With HSE06@PBE, we obtain for WMo3S8 (Pmm2) a calculated electronic band gap of 1.26 eV. Calculations on rhombohedral ordered CdSe<sub>0.5</sub>Te<sub>0.5</sub> (R3m) with PBE0@PBE yield a calculated electronic band gap of 1.61 eV. With DFT (PBEsol), we obtain for rhombohedral Pt<sub>4</sub>S<sub>4</sub>SeTe<sub>3</sub> (R3m) (at the lattice parameters of Sn<sub>4</sub>S<sub>4</sub>SeTe<sub>3</sub>) a calculated electronic band gap of 0.64 eV. With DFT (PBEsol), we obtain for In5GaN6 (P31m) (remark: doubtful: the gap is so narrow that the bands may be crossed or inverted) a calculated electronic band gap of 0.03 eV. Calculations on BaSnS3 (P63/mmc) with DFT (PBEsol) yield a calculated electronic band gap of 0.29 eV. With PBE+D3, we obtain for Ag6AsPO8 (P23) (at 12 GPa) a calculated electronic band gap of 0.00 eV. With HSE06@PBE, we obtain for chalcopyrite MgSiN<sub>2</sub> (I-42d) (uniaxially strained by +0.5% along [001]) a calculated electronic band gap of 4.77 eV. Measurements on unstrained MgSiN2 (wurtzite-type superstructure, orthorhombic, Pna21) find a band gap of 5.6 eV (powder, X-ray absorption and emission spectroscopy). With GW (G0W0@PBE), we obtain for α-CaF<sub>2</sub> (uniaxially strained by -1% along [001]) a calculated electronic band gap of 10.39 eV. Experiment gives unstrained CaF2 (Fm-3m) a band gap of 12.5 eV. Calculations on orthorhombic MgHf<sub>2</sub>Nb (Pmm2) with DFT (PBE) yield a calculated electronic band gap of 0.00 eV. Calculations on tetragonal Cd<sub>2</sub>ZnS<sub>3</sub> (I-4m2) with GLLB-SC yield a calculated electronic band gap of 2.45 eV. With DFT (PBEsol), we obtain for cubic PbSrHfTiO<sub>6</sub> (F-43m) a calculated electronic band gap of 2.59 eV. Calculations on tetragonal CsCu<sub>4</sub>S<sub>3</sub> (P4/mmm) (at the lattice parameters of RbCu<sub>4</sub>S<sub>3</sub>) with r2SCAN meta-GGA yield a calculated electronic band gap of 0.00 eV. With r2SCAN+D3(BJ), we obtain for trigonal Na<sub>2</sub>Ga<sub>2</sub>Se<sub>3</sub>Te (P3m1) a calculated electronic band gap of 0.00 eV. Calculations on rhombohedral Na<sub>2</sub>HCl (R-3m) (-0.5% (10-10) biaxial strain) with DFT (PBEsol) yield a calculated electronic band gap of 3.87 eV. Calculations on GaN with HSE06 hybrid DFT yield a calculated electronic band gap of 2.76 eV. Experimentally, GaN (P63mc) has a band gap of 3.44 eV (direct). Calculations on PbSnS2 (C2/m) with GW (G0W0@PBEsol) (remark: doubtful: the step to a band edge, which was taken from another method's bands, may not hold here) yield a calculated electronic band gap of 0.00 eV. Experimentally, PbSnS2 (Pnma) has an optical gap of 1.05 eV. With vdW-DF-C09, we obtain for rhombohedral Pb<sub>2</sub>ZrTiO<sub>6</sub> (R3m) a calculated electronic band gap of 2.61 eV. With DFT (PBE), we obtain for 4H-SiC a calculated electronic band gap of 2.24 eV. In the lab, it shows a band gap of 3.3 eV (4H). With HSE06@PBE, we obtain for monoclinic NbSbO<sub>5</sub> (Cc) (-0.8% (001) biaxial strain) a calculated electronic band gap of 3.84 eV. Calculations on rhombohedral Sn<sub>2</sub>Ge<sub>3</sub>Se<sub>3</sub>Te<sub>2</sub> (R3m) (ε = +2.4% along [010], all other strain components zero) with DFT (PBEsol) (remark: doubtful: the gap is so narrow that the bands may be crossed or inverted) yield a calculated electronic band gap of 0.13 eV. Calculations on orthorhombic HfTi<sub>3</sub>Si<sub>2</sub>Ge<sub>2</sub> (Pmm2) with SCAN yield a calculated electronic band gap of 0.00 eV. With TPSS, we obtain for tetragonal ordered Mg<sub>0.625</sub>Cd<sub>0.375</sub>S (P-4) a calculated electronic band gap of 2.69 eV. With r2SCAN meta-GGA, we obtain for HfTiO4 (Pmn21) (at 20 GPa) a calculated electronic band gap of 2.93 eV. Experiment gives HfTiO4 (orthorhombic, Pbcn) an optical gap of 3.42 eV (film, annealed, indirect allowed transition, XPS Hf:Ti 0.38:0.62, optical absorption). With DFT (PBE), we obtain for monoclinic Sn<sub>2</sub>Ge<sub>3</sub>SiN<sub>8</sub> (C2) (+2.4% (001) biaxial strain) a calculated electronic band gap of 0.80 eV.